Calculated properties

- ceria (CeO2), under uniaxial strain of +0.8% in the [110] direction: hybrid DFT (HSE06) computed band gap 3.49 eV; vs experiment: unstrained CeO2 (fluorite, Fm-3m): band gap 3.23 eV (diffuse reflectance)
- Ba2AgCu (R3m), -2% biaxial strain in the (11-20) plane: HISS computed band gap 0.00 eV
- monoclinic HfZr3Zn2N2 (Cm, monoclinic): PET-OMat-S (machine-learned potential) formation energy -1.02 eV per atom
- rhombohedral CaIrGaSi (R3m, rhombohedral): PET-OMAD-S (machine-learned potential) C44 29.88 GPa, VRH Poisson's ratio 0.358, polycrystalline longitudinal sound velocity 4.152 km/s, transverse elastic wave velocity in the polycrystal 1.952 km/s, Debye temperature from elastic constants 243.3 K
- monoclinic CuAgGa2Br8 (C2, monoclinic): hybrid DFT (HSE06) volume per atom 34.7 A^3/atom
- hexagonal YAgO2 (P63/mmc, hexagonal), under 8 GPa pressure: DFT (r2SCAN) mean high-frequency relative permittivity 4.741, mean long-wavelength refractive index 2.177, n_e − n_o -0.086
- FrHO (Cmc21): DFT (r2SCAN) lowest zone-center optical phonon frequency (negative if imaginary) 43.07 cm-1, mean high-frequency relative permittivity 2.974, mean long-wavelength refractive index 1.724
- rhombohedral CaPdCuZn (R3m, rhombohedral): DFT-PBEsol (remark: without LO-TO splitting) maximum zone-center phonon frequency (no LO-TO splitting) 228 cm-1
- tetragonal Hf2Ge (I4/mcm, tetragonal), under uniaxial strain of +1.5% in the [100] direction: rev-vdW-DF2 energy relative to the unstrained structure 2.832 meV/atom, applied uniaxial stress (σ > 0 for tension) 3.147 GPa
- trigonal Zn3S2Te (P3m1, trigonal), biaxially strained by -0.5% in the (0001) plane: PBEsol0 computed direct gap E_g,dir 1.819 eV
- CsBiTe2 (R3m): PET-OMat-S+D3(BJ) (machine-learned potential) (remark: without LO-TO splitting) maximum zone-center phonon frequency (no LO-TO splitting) 129 cm-1
- rhombohedral Ba3Ca3BiSb2H3 (R32, rhombohedral): B1WC computed band gap 1.45 eV
- trigonal Sn4GeS4Se6 (P3m1, trigonal): PET-OMAD-S+D3(BJ) (machine-learned potential) (remark: doubtful: it relaxed to a cell whose proportions differ from the given one's by over 8%; without LO-TO splitting) maximum zone-center phonon frequency (no LO-TO splitting) 326 cm-1
- cubic VW (Fd-3m, cubic): DFT-PBEsol density of states within about 0.2 eV of the Fermi energy 0.876 states/eV per atom, mean magnitude of the group velocity on the Fermi surface 5.273 10⁵ m/s, direction-averaged Drude plasma frequency 7.394 eV, directionally averaged resistivity–mean free path product 5.830 10⁻¹⁶ Ω m², relative energy E_rel (reference: Cmmm structure) -13.13 meV/atom
- hexagonal GaP (P63/mmc, hexagonal): MS-B86bl formation energy 0.08 eV per atom; vs experiment: GaP (cubic, F-43m): formation enthalpy -102.5 kJ/mol (298 K)
- monoclinic Co5Ge (P2/m, monoclinic): MACE-MPA-0 (machine-learned potential) volume per atom 11.3 A^3/atom
- Cu2GeS3 (Imm2): r2SCAN+rVV10 volume per atom 18.1 A^3/atom
- ZnPbAs2 (I-42d), at 2 GPa: MACE-MPA-0 (machine-learned potential) lowest zone-center optical phonon frequency (negative if imaginary) 46.27 cm-1
- rhombohedral Mg2RuIn3 (R-3m, rhombohedral): DFT (r2SCAN) ρ 6.519 g cm⁻³, avg. NN distance r_NN 2.868 Å, lattice parameter a 5.799 Å, lattice parameter c 12.97 Å, average distance between In and its 12 nearest neighbours 3.060 Å
- hexagonal InGeSb (P63mc, hexagonal): DFT (r2SCAN) ρ 6.439 g cm⁻³, avg. NN distance r_NN 2.860 Å, lattice parameter a 4.100 Å, lattice parameter c 10.95 Å, mean Ge-site bond distance (CN = 6) 2.899 Å
- rhombohedral Sr2AuN (R3m, rhombohedral): DFT (r2SCAN) computed band gap 0.81 eV
- trigonal BaPtBiO6 (P312, trigonal), under uniaxial strain of +0.5% in the [11-20] direction: hybrid DFT (HSE06) computed band gap 0.00 eV
- rhombohedral GaS (R3m, rhombohedral), biaxially strained by +1.5% in the (0001) plane: rev-vdW-DF2 energy relative to the unstrained structure 3.406 meV/atom, mean in-plane normal stress in the tension-positive convention 1.863 GPa
- monoclinic Ba2SrMgS4 (P2/m, monoclinic): DFT-PBEsol computed band gap 1.91 eV
- ZnSiN2 (R3m), -1% biaxial strain in the (10-10) plane: r2SCAN+D3(BJ) lattice parameter c 15.34 Å, ρ 4.930 g cm⁻³, avg. NN distance r_NN 1.763 Å, minimum distance from Si to its nearest neighbors 1.636 Å, maximum distance from Si to its first-shell neighbors 1.636 Å, perpendicular strain ε_⊥ along the (10-10) normal 0.717 %
- InGaAl2N4 (Cm): DFT-PBEsol bulk elastic modulus 178 GPa
- rhombohedral NaBiHf2O6 (R3, rhombohedral): r2SCAN+D3(BJ)-ATM reciprocal of the direction-averaged inverse hole effective mass 2.890 m_0
- monoclinic Sr2CrNbO6 (C2/m, monoclinic), under 2 GPa pressure: r2SCAN+rVV10 (remark: not the ground state) largest on-site spin moment 2.475 Bohr magnetons
- rhombohedral SnH (R-3m, rhombohedral): PBE0 (remark: doubtful) computed band gap 1.01 eV
- tetragonal AgSc2AsSe2 (I-4m2, tetragonal), under uniaxial strain of +1% in the [100] direction: DD-r2SCANH computed band gap 2.13 eV
- orthorhombic LaCuGa3 (Fmm2, orthorhombic): HISS volume per atom 19.1 A^3/atom; vs experiment: LaCuGa3 (I4mm): volume 19.17 Å³/atom (293 K, diffraction)
- CsKNaAs (P-3m1): hybrid DFT (HSE06) computed direct gap E_g,dir 0.737 eV